Crystal, Space group, Case, Theory, Remark, Result, experimental value
Ra₂GeO₄(100), I4/mmm, 10.1 Å thick layer, HSE, -, calculated smallest direct gap 2.559 eV, -
Al₃NiCo₂, P4/mmm, "neutral point defect Nᵢ, calculated in a cell of 24 atoms", SCAN, -, density of states within about 0.4 eV of the Fermi level 0.449 states/eV per atom, -
Ta2C, Pnma, -, GGA-PBEsol, -, volume 13.6 Å³ per atom, "Ta2C (P-3m1): volume 13.77 Å³/atom (293 K, diffraction)"
VSi₂O₆, C2/c, -, GGA-PBEsol, -, volume 11.4 Å³ per atom, -
TlAt, Fm-3m, "(001) surface, 3.5 Å film", HISS, -, calculated band gap 3.02 eV, -
PtAuAg2, Pmm2, "(110) surface, 6.9 Å film", GGA-PBEsol, "doubtful: the k-mesh, or the interpolation on it, may be too coarse", work function 5.07 eV, -
Pt₂HfMgSr(100), I4̄m2, 4.3 Å thick layer, HSE, -, work function 3.01 eV, -
TaNbCo4, P-6m2, "neutral Co-on-Nb antisite, 36-atom cell", r2SCAN+rVV10, -, density of states within about 0.4 eV of the Fermi level 1.138 states/eV per atom; spin polarisation near the Fermi level -21.82 %; net spin moment of the cell 42.43 μB; largest spin moment on one atom 1.753 μB, -
Cu₃SrSi₂, P6₃/mmc, -, HISS, -, density of states within about 0.4 eV of the Fermi level 0.295 states/eV per atom, -
Sn₃Si₄Ge₇, R3, "neutral point defect V(Ge) (site 2 of 3), calculated in a cell of 28 atoms", HSE, doubtful: a label or description may not fit the structure that was computed, calculated gap between filled and empty levels 0.000 eV; net spin moment of the cell 0.500 μB; largest spin moment on one atom 0.162 μB, -
Ga₈N₇P, Cm, "neutral point defect V(Ga) (site 3 of 6), calculated in a cell of 32 atoms", r²SCAN, doubtful, net spin moment of the cell 0.125 μB; largest spin moment on one atom 0.008 μB, -
Sr2In3Bi2, C2/m, "(100) surface, 5.6 Å film", r²SCAN, -, density of states within about 0.2 eV of the Fermi level 0.302 states/eV per atom, -
Bi₂S₂Se, R3̄m, -, N12-SX, -, calculated smallest direct gap 1.651 eV, -
Ni₃Pt₄TiSi₈, Pm, "point defect Co(Pt) (site 2 of 4), 1-in-8 replacement", HSE, doubtful: it includes the strain energy of another functional's geometry, substitution energy 1.23 eV, -
AlGa4N3As2, P1, -, GGA-PBEsol, doubtful, mean electronic relative permittivity 9.843; long-wavelength refractive index (mean over directions) 3.137, -
Cd₂Pd₃MnTi₂, Fmmm, -, GGA-PBEsol, doubtful, density of states within about 0.4 eV of the Fermi level 0.907 states/eV per atom; spin polarisation near the Fermi level -24.05 %; largest spin moment on one atom 2.562 μB, -
Zn₂CaTeO₆, R3, -, TASK, -, hole mass (harmonic mean over directions) 3.732 m_e, -
PtV(101), P4/mmm, 19.8 Å thick layer, TM, -, work function 5.09 eV, -
CuFeZr₃(110), C2/m, 9.1 Å thick layer, HSE, -, work function 3.23 eV, -
CaMnC2O6, R-3, "Ag substituting for Ca, 1 in 4", r²SCAN, -, net spin moment of the cell 19 μB; largest spin moment on one atom 4.550 μB, -
NbTiGe(100), P4/nmm, 10.8 Å thick layer, vdW-DF3-opt2, -, work function 4.18 eV, -
Al₃ZnLi₂Ni₃Sc₃, Imm2, -, PET-OMat-S (machine-learned potential), -, volume 14.8 Å³ per atom, -
Al₃Ag₅(112̄0), R3m, 7.3 Å thick layer, r²SCAN, -, mean distance to the nearest neighbour 2.708 Å; distance between the film's outermost nuclei 5.766 Å; shortest distance between two atoms 2.652 Å, -
RuMoTaTi, F4̄3m, "point defect Hf(Mo), 1-in-8 replacement", r2SCAN+SOC, -, density of states within about 0.4 eV of the Fermi level 0.634 states/eV per atom, -